HSE06 gives CsAg3O2 (P-3m1) a calculated smallest direct gap of 2.72 eV.

HSE06+D3 predicts that ZrICl (R3m) has a calculated smallest direct gap of 1.95 eV, a crystal density of 5.77 g/cm^3 and an energy relative to competing phases of 63 meV atom⁻¹.

HSE06 gives LiBH4 (Pnma) a calculated smallest direct gap of 8.44 eV.

HSE06+D3 predicts that YBr3 (Cmcm) has a calculated smallest direct gap of 3.90 eV, a crystal density of 4.99 g/cm^3 and an energy relative to competing phases of -248 meV atom⁻¹. In the lab, YBr3 (FeCl3 type, R-3) shows a density of 3.95 g/cm³.

HSE06 gives RbHgBr (P4/nmm) a calculated smallest direct gap of 4.30 eV and a crystal density of 3.60 g/cm^3.

r2SCAN+rVV10 predicts that Sb2S6O21 (P-1) has a calculated smallest direct gap of 5.07 eV.

r2SCAN+rVV10 predicts that rock salt CaSe has a calculated smallest direct gap of 3.42 eV. Experimentally, it has a smallest direct gap of 4.9 eV (NaCl type, single crystal, 2 K, direct gap at X point).

HSE06+D3 gives CsLuMgS3 (Cmcm) a calculated smallest direct gap of 3.94 eV, a crystal density of 4.54 g/cm^3 and an energy relative to competing phases of 60 meV atom⁻¹.

HSE06 predicts that CaPbO3 (Cmcm) has a calculated smallest direct gap of 2.44 eV.

r²SCAN gives LuTiNbO6 (R3) a calculated smallest direct gap of 4.13 eV.

HSE06 predicts that cubic Ag2MoO4 has a calculated smallest direct gap of 3.60 eV. In the lab, it shows an optical gap of 3.38 eV (the highest of five samples, the lowest being 3.30 eV, at an unstated temperature, by diffuse reflectance, on a powder).

HSE06 predicts that RbAlBr4 (I41/a) has a calculated smallest direct gap of 5.33 eV.